We ran rigid-ion Morse (force field) on BST50 (BaSrTi<sub>2</sub>O<sub>6</sub>) (Amm2) (at 4 GPa) and found that its average volume per atom is 12.2 Å3/atom.

When CsTi<sub>3</sub>VO<sub>9</sub> (Pmn2<sub>1</sub>) is calculated with PBE+U, the average volume per atom is 13.1 Å3/atom.

When ordered Hf<sub>0.5</sub>Zr<sub>0.5</sub> (P-6m2) (+1.5% biaxial strain in the (0001) plane) is calculated with DFT (PBEsol), the average volume per atom is 22.5 Å3/atom.

We ran PBE+D3 on ordered CdSe<sub>0.5</sub>Te<sub>0.5</sub> (P3m1) (-1.6% biaxial strain in the (0001) plane) and found that its average volume per atom is 31.5 Å3/atom.

When MoNbCN (Pmm2) is calculated with DFT (PBEsol), the average volume per atom is 10.4 Å3/atom.

We ran PET-OMat-S (machine-learned potential) on Mg<sub>4</sub>As<sub>2</sub>S (P-6m2) (P-6m2 order with 100% unlike pairs) and found that its average volume per atom is 26.7 Å3/atom.

When TaW<sub>6</sub> (I4/mmm) (+1.5% biaxial strain in the (001) plane) is calculated with GFN1-xTB (tight binding), the average volume per atom is 17.0 Å3/atom.

When MnPtPdNi (Pmmm) is calculated with PET-OMat-S (machine-learned potential), the average volume per atom is 13.9 Å3/atom.

When Fe<sub>4</sub>Ni (Fmmm) is calculated with DFT (PBEsol), the average volume per atom is 10.8 Å3/atom.

We ran PET-MAD-S 1.6 (machine-learned potential) on TiTaNb<sub>2</sub>Co<sub>4</sub> (Amm2) (+0.8% uniaxial strain along [001]) and found that its average volume per atom is 13.7 Å3/atom.

We ran DFT-LDA on Cs<sub>2</sub>Ni<sub>3</sub>P<sub>2</sub>I<sub>2</sub> (Fmm2) (at 1 GPa) and found that its average volume per atom is 24.9 Å3/atom.

We ran DFT (PBEsol) on W<sub>3</sub>Re (P2/m) and found that its average volume per atom is 15.4 Å3/atom.

When TiSnTe<sub>4</sub> (Imma) is calculated with MACE-MPA-0 (machine-learned potential), the average volume per atom is 32.3 Å3/atom.

When 413 MAX phase Ti<sub>4</sub>AlN<sub>3</sub> (+1.6% biaxial strain in the (0001) plane) is calculated with GFN1-xTB (tight binding), the average volume per atom is 10.4 Å3/atom. As measured, unstrained Ti4AlN3 (P63/mmc) has a volume of 11.33 Å³/atom (diffraction).

We ran DFT-LDA on fcc cobalt and found that its average volume per atom is 10.1 Å3/atom. Measurements on Co (Fm-3m) find a volume of 11.13 Å³/atom (291 K, diffraction).

We ran DFT (PBEsol) on WSnS<sub>4</sub> (Imma) (-1% biaxial strain in the (001) plane) and found that its average volume per atom is 22.0 Å3/atom.